Calculated properties

formula	space group	case	functional	remark	result	experiment
rock-salt CaTe	Fm-3m	+4.5% biaxial strain in the (110) plane, other dimensions held	r²SCAN	-	mean nearest-neighbour distance 3.267 Å; shortest center-to-vertex distance in the Te coordination polyhedron 3.267 Å; longest Te bond length in the first coordination shell 3.338 Å	-
rhombohedral RbInO2	R-3m, No. 166	-	MACE-MPA-0 (machine-learned potential)	-	C44 30.32 GPa; isotropic Poisson ratio (VRH) 0.277; vL (polycrystal) 4.648 km/s; S-wave velocity of the polycrystalline material 2.579 km/s; θD from the mean sound velocity 337.8 K	-
rhombohedral Cd4SSe2Te	R3m, No. 160	-	PET-OMAD-S (machine-learned potential)	-	formation energy per atom -0.4 eV/atom	-
rhombohedral CsNa2YCl6	R3, No. 146	-	GGA-PBEsol	-	compression modulus 15 GPa	-
WZrC2	P-6	-	optB86b-vdW	-	calculated band-gap energy 0.0 eV	-
orthorhombic Ga3In2As4Sb	Imm2, No. 44	-	GGA-PBEsol	-	formation energy per atom -0.2 eV/atom	-
rhombohedral SrPdBr6	R-3, No. 148	-	r²SCAN	doubtful	average high-frequency dielectric constant 5.835; orientationally averaged refractive index in the long-wavelength limit 2.416	-
tetragonal HfZr2PbO8	I-42m, No. 121	-	SevenNet-l3i5 (machine-learned potential)	-	atomic volume 12 Å3/atom	-
monoclinic MgPb3Sn2Te6	C2/m, No. 12	pressure: 4 GPa	EV93	-	calculated band-gap energy 0.4 eV	-
triclinic Nb2O2I3Br	P1, No. 1	-	r2SCAN+D3(BJ)-ATM	doubtful	conduction-band effective mass 0.95 m₀	-
trigonal Al2B6N5P3	P3m1, No. 156	biaxial ε∥ = -3%, (0001) plane	GGA-PBEsol	without LO-TO splitting	ω_max(Γ) 1061 cm-1	-
rhombohedral TaBS	R-3m, No. 166	-	rVV10	-	DOS near EF (about ±0.2 eV) 0.174 states/eV per atom; Hill-averaged shear modulus GH 51.03 GPa; VRH-averaged elastic modulus E 127.6 GPa; C11 302.6 GPa; C12 73.04 GPa; C13 21.66 GPa	-
hexagonal Pt6Ge2S	P-62m, No. 189	-	WC	doubtful: it relaxed to a cell whose proportions differ from the given one's by over 8%	atomic volume 15 Å3/atom	-
tetragonal IrRh2Zn	I-4m2, No. 119	-	GGA-PBEsol	-	DOS near EF (about ±0.2 eV) 0.681 states/eV per atom; mean Fermi velocity ⟨vF⟩ 3.736 10⁵ m/s; Hill-averaged shear modulus GH 115.4 GPa; VRH-averaged elastic modulus E 302.5 GPa; C11 374.9 GPa; C12 216.1 GPa	-
orthorhombic P2OS2	Cmc21, No. 36	keeping the As2OS2 lattice	MACE-MPA-0+D3(BJ) (machine-learned potential)	without LO-TO splitting	ω_max(Γ) 1023 cm-1	-
hexagonal MgNi2Al	P63/mmc, No. 194	-	rev-vdW-DF2	-	DOS near EF (about ±0.2 eV) 0.569 states/eV per atom	-
rhombohedral NaInO2	R-3m, No. 166	-	r2SCAN+D4	-	formation energy per atom -1.9 eV/atom	-
L11 PtCu	-	pressure: 6 GPa	GGA-PBEsol	without LO-TO splitting	ω_max(Γ) 260 cm-1	-
rhombohedral TeS2	R-3m, No. 166	biaxial ε∥ = -3%, (0001) plane	HSE06+D3	-	atomic volume 24 Å3/atom	-
orthorhombic YScInN3	Imm2, No. 44	biaxial ε∥ = -1.5%, (001) plane	r²SCAN	-	longest Y bond length in the first coordination shell 2.387 Å; (001) out-of-plane strain 0.911 %	-
orthorhombic ZnGaPO	Pca21, No. 29	-	r²SCAN	-	static εr 12	-
rhombohedral Sn3Ge2SiN8	R3m, No. 160	-	PET-OMat-S (machine-learned potential)	-	formation energy per atom 0.1 eV/atom	-
rhombohedral LaAlO3	R-3c, No. 167	-	DFT-LDA	-	lowest q = 0 optical phonon frequency ν_opt (minus sign if imaginary) 23.77 cm-1; average high-frequency dielectric constant 4.742; orientationally averaged refractive index in the long-wavelength limit 2.178; optical birefringence (extraordinary minus ordinary) -0.015	electronic permittivity = 4.51 (perovskite, single crystal, FTIR reflectivity with factorized TO-LO fit), refractive index = 2 (at 1240 nm, spectroscopic ellipsometry)
orthorhombic Pb3CdTe3S	Pmmm, No. 47	-	SevenNet-l3i5 (machine-learned potential)	-	atomic volume 32 Å3/atom	-